| crystal | space group | system | theory | remark | result | observed |
|---|---|---|---|---|---|---|
| γ-gallium(II) selenide | R3m | under biaxial strain of +2% in the (0001) plane, other dimensions fixed | HSE06@PBE | - | theoretical band gap 1.23 eV | unstrained GaSe (R3m): band gap 2.0 eV |
| hexagonal Sb2TlP3 | P-6m2 | - | r2SCAN+rVV10 | - | mean atomic volume 27.7 Å^3/atom | - |
| hexagonal ordered In0.75Ga0.25N | P63mc | - | MACE-MPA-0 (machine-learned potential) | - | ΔEf -0.10 eV/atom | - |
| tetragonal Co3Ni3Cd2C2 | P4mm | - | r2SCAN | doubtful: it includes the strain energy of another functional's geometry | energy per atom referenced to the Pmmm atomic arrangement -28.20 meV/atom | - |
| vanadium disulfide (VS2) | - | 2D form | PBE | - | average in-plane Young's modulus Y2D 91.81 N/m; largest atomic spin magnetic moment 0.882 μ_B | - |
| VZrTiN3 | P3m1 | - | MACE-MPA-0 (machine-learned potential) | - | mean atomic volume 10.1 Å^3/atom | - |
| cubic AgIn2 | Fm-3m | - | PET-OMat-S (machine-learned potential) | - | ΔEf -0.05 eV/atom | - |
| anatase titania | I41/amd | uniaxial strain ∥ [001]: -2.25%, transverse dimensions constant | rev-vdW-DF2 | - | energy difference ΔE with respect to the unstrained lattice 3.687 meV/atom; uniaxial tensile stress (negative in compression) -4.545 GPa | - |
| MnSe | Cmc21 | - | PBEsol | doubtful | hole effective mass mh* harmonically averaged over directions 1.000 m₀ | - |
| cubic magnesium sulphide (MgS) | F-43m | - | MACE-MPA-0 (machine-learned potential) | - | isotropic shear modulus μ (Hill approximation) 19.51 GPa; isotropic Young's modulus in the Voigt–Reuss–Hill (VRH) scheme 52.49 GPa; total energy with respect to the NaCl-type structure 9.98 meV/atom; Voigt-Reuss-Hill Poisson ratio ν_VRH 0.345; longitudinal sound speed in the polycrystalline material 6.402 km/s; vt (polycrystal) 3.112 km/s | - |
| SnSi5C6 | P3m1 | - | GFN1-xTB (tight binding) | - | electron band mass 0.74 m₀ | - |
| cubic Ca3PbF8 | Pm-3m | - | SevenNet-0 (machine-learned potential) | - | ΔEf -3.51 eV/atom | - |
| cubic Ba4GeBr4 | P-43m | - | LDA | - | mean atomic volume 43.7 Å^3/atom | - |
| BiSbSe2Te | - | sheet | HSE06@PBE | - | theoretical band gap 1.36 eV | - |
| monoclinic ordered CoNiGe0.5Si1.5 | Pm | -0.5% biaxial strain parallel to (001) | optB86b-vdW | - | mean atomic volume 12.1 Å^3/atom | - |
| hexagonal PtCuGa6 | P-6m2 | - | PET-OMat-S (machine-learned potential) | - | c11 47.81 GPa; c12 118.1 GPa; c13 46.56 GPa; c33 91.75 GPa; c44 0.08 GPa | - |
| Y2SSe2 | P-6m2 | - | PBEsol | - | hole effective mass mh* harmonically averaged over directions 0.277 m₀; isotropic shear modulus μ (Hill approximation) 15.46 GPa; isotropic Young's modulus in the Voigt–Reuss–Hill (VRH) scheme 42.71 GPa; c11 92.04 GPa; c12 77.97 GPa | - |
| pre-perovskite lead titanium oxide | I4/m | - | PBEsol | - | hole effective mass mh* harmonically averaged over directions 1.221 m₀ | - |
| bcc Fe | Im-3m | - | MEAM (force field) | - | bulk modulus K 173 GPa | bulk modulus 170 GPa (α) |
| orthorhombic ordered W0.5Mo0.5Ni | Pmm2 | -0.8% biaxial strain parallel to (100) | LAK | - | mean atomic volume 13.3 Å^3/atom | - |
| Tm3Fe4Ge4 | Immm | - | PBE | - | mean atomic volume 16.9 Å^3/atom | - |
| Ge2Al2Te5 | P-3m1 | - | LDA | - | mean atomic volume 25.8 Å^3/atom | - |
| orthorhombic ordered PbGe0.5Si0.5O4 | Cmm2 | - | PBEsol | - | mean atomic volume 11.2 Å^3/atom | - |
| trigonal ordered ZrSe0.5Te1.5 | P3m1 | P3m1 site ordering, fraction of unlike pairs = 20% | LDA | - | theoretical band gap 0.00 eV | - |
| trigonal CsKHfF6 | P3m1 | - | PBEsol | without LO-TO splitting | highest Γ-point phonon frequency 578 cm^-1 | - |
| hexagonal ScB5N6 | P-62m | constrained to the AlB5N6 lattice | r2SCAN+D3(BJ) | doubtful | hole effective mass mh* harmonically averaged over directions 1.903 m₀ | - |
| Zr2WTiSi4 | Pm | -2.4% uniaxial strain along [100] | r2SCAN | - | longest Si bond length in the first coordination shell 2.812 angstrom; average transverse strain 0.680 % | - |
| orthorhombic SrBiO2I | Cmcm | -0.5% biaxial strain parallel to (010) | PBE | - | mean atomic volume 23.9 Å^3/atom | unstrained SrBiO2I (Cmcm): volume 22.80 Å³/atom (diffraction) |
| orthorhombic HfNb3N4 | Pmm2 | +0.75% biaxial strain parallel to (010) | PET-MAD-S 1.6 (machine-learned potential) | - | energy difference ΔE with respect to the unstrained lattice 2.210 meV/atom; ⟨σ∥⟩ (tension positive) 4.294 GPa | - |
| Pb2ZrTiO6 | Pmm2 | - | LDA | - | mean atomic volume 13.2 Å^3/atom | - |
| TaWTi2Si4 | Pmm2 | -1% biaxial strain in the (100) plane | PBEsol | - | a 3.041 angstrom; lattice parameter b 7.979 angstrom; cell length c 4.850 angstrom; mass density 8.081 g/cm³; average distance from each atom to its closest neighbor 2.599 angstrom; shortest Ti–X distance (X in the first shell) 2.591 angstrom | - |
| monoclinic ordered Ge1.5Si1.5N4 | Pm | - | PBE | - | mean atomic volume 11.6 Å^3/atom | - |